First-principles data

Zn2STe [R3m], +2.25% uniaxial strain along [0001] | HSE06 | computed band gap 1.12 eV [measured: unstrained ZnS0.5Te0.5 (alloy): band gap 2.36 eV]
RbZn2BO3Cl2 [R32] | HSE06@PBE | computed band gap 5.69 eV [measured: optical gap 6.26 eV (UV absorption)]
MgSc2Ga2 [P4/mbm], +1% biaxial strain in the (001) plane | PBEsol | cell volume per atom 19.5 Å3/atom [measured: unstrained MgSc2Ga2 (P4/mbm): volume 20.07 Å³/atom (293 K, diffraction)]
GaAl3P3As [R3m], uniaxial [0001] strain of +1% | PBEsol | electron effective mass 0.33 m₀
RbGaCuN2 [P-4m2], uniaxial [001] strain of +3% | LDA | unit-cell parameter a 3.627 Å | c 6.349 Å | density 4.906 g/cm³ | nearest-neighbor distance averaged over all atoms 2.189 Å | minimum first-shell distance around Ga 1.996 Å | longest Ga bond length in the first coordination shell 1.996 Å
Li3Na [Fm-3m] | WC | mean density of states in a window of roughly ±0.2 eV centred on E_F 0.463 states/eV per atom | Fermi velocity averaged over the Fermi surface 8.264 10⁵ m/s
ZnMnTe2 [Pmmm], (010) in-plane biaxial strain of +2.25% | HSE06 | largest atomic spin magnetic moment 4.384 Bohr magnetons
PtPdCo2Si4 [Pm], uniaxial [010] strain of -1% | MACE-MPA-0 (machine-learned potential) | cell volume per atom 13.3 Å3/atom
CaCo2HfO6 [R32] | BLYP | computed band gap 0.34 eV
Li3ScGa2S6, sheet, with the lattice vectors of Li3AlGa2S6 | PBEsol | nearest-neighbor distance averaged over all atoms 2.315 Å | z_max − z_min of the atomic positions 2.684 Å | mean distance d_avg of the 4 nearest atoms from the Sc site 2.427 Å
NbTi3O8 [P2/m] | PBEsol | unit-cell parameter a 4.657 Å | lattice parameter b 2.954 Å | c 9.322 Å | density 4.720 g/cm³ | nearest-neighbor distance averaged over all atoms 1.964 Å | angle β between the conventional lattice vectors a and c 90.56 deg
MnFePtNi5 [Amm2] | LDA | mean density of states in a window of roughly ±0.4 eV centred on E_F 0.978 states/eV per atom | near-E_F spin polarization -16.16 % | largest atomic spin magnetic moment 3.188 Bohr magnetons